| compound | symmetry | system | theory | result | measured |
|---|---|---|---|---|---|
| fluorite-type barium fluoride | - | - | HSE | c33 92.4 GPa; c44 25.3 GPa; c66 25.3 GPa | C44 = 25.3 GPa (frankdicksonite, single crystal, 298 K) |
| high-temperature Ru2Ge3 | - | - | rev-vdW-DF2 | formation enthalpy -0.32 eV atom⁻¹ | - |
| diamond cubic Si | Fd-3m | on the r2SCAN structure | HLE17 | calculated Eg (direct) 3.25 eV | smallest direct gap = 3.37 eV (298 K) |
| rock-salt silver chloride | - | - | GGA-PBE | volume 22.1 Å³ per atom | volume = 21.33 Å³/atom (diffraction) |